Calculated properties

* cubic diamond (carbon), (110) surface plane, 6.3 Å film with H-terminated surfaces: HSE06@PBE electron affinity (EA) 0.8 eV
* TiSn3O8 [#65], neutral vacant tin site (Va_{Sn}) (site 1 of 2), 24-atom host supercell: PBE (remark: doubtful) total magnetic moment per cell 4 μB, largest atomic spin magnetic moment 0.968 μB
* hcp Ru [P63/mmc]: PW91 density of states N(E) averaged over approximately EF ± 0.2 eV 0.842 states/eV per atom
* ordered Sn0.25Ge0.75O2 [#3], neutral vacant oxygen site (Va_{O}) (site 3 of 4), 24-atom host supercell: PBEsol theoretical largest spacing between adjacent energy levels near the Fermi level 1.384 eV, theoretical E_LUMO − E_HOMO 1.384 eV
* CoCu3 [R-3m]: MACE-MPA-0 (machine-learned potential) bulk modulus B 139 GPa
* GeSb2SeTe3 [#160]: rev-vdW-DF2 formation energy from the elements -0.1 eV/atom
* HfSnS2Se2 [#6]: rev-vdW-DF2 bulk modulus B 32 GPa
* InGa3Se3S [#156], tin dopant on an indium site (Sn_{In}), 1 in every 4 substituted: LDA (remark: doubtful: it includes the strain energy of another functional's geometry) substitution energy E_sub 1.1 eV
* Ga4Te2SeS [P3m1]: r²SCAN+D3(BJ) (remark: doubtful: it includes the strain energy of another functional's geometry) alloy formation enthalpy from the P-6m2 parent compounds Ga2TeSe and Ga2TeS 1.716 meV/atom
* V2CoNiSi2 [#115]: r²SCAN largest atomic spin magnetic moment 0.529 μB
* MgZnSiO4 [#24], indium dopant on a zinc site (In_{Zn}), 1 in every 4 substituted: PBE (remark: doubtful: the k-mesh, or the interpolation on it, may be too coarse) total magnetic moment per cell 0.416 μB, largest atomic spin magnetic moment 0.090 μB
* pyrite-type copper diselenide: PET-OMAD-S (machine-learned potential) cell volume per atom 18 Å^3/atom; vs measured: CuSe2 (Pnnm): volume = 19.43 Å³/atom (diffraction)
* ordered Ga0.6Al0.4As [#44], (100) surface plane, 6.1 Å thin film: LDA theoretical electronic band gap 0.3 eV; vs measured: Ga0.6Al0.4As (alloy, F-43m): band gap = 1.92 eV (film, 296 K, band-edge photoluminescence peak energy, composition by AES)
* B27 titanium monosilicide, (100) surface plane, 12.9 Å thin film: PBE (remark: doubtful: it includes the strain energy of another functional's geometry) surface energy per unit area 2.4 J/m²
* Ru2Al3 [#139], tin dopant on an aluminum site (Sn_{Al}) (next to 6 Al and 8 Ru), 1 in every 15 substituted: PBE density of states N(E) averaged over approximately EF ± 0.4 eV 0.284 states/eV per atom
* Mg2Cl3Br [P-6m2], (11-20) surface, 10.8 Å film: PBEsol VBM depth below vacuum 6.6 eV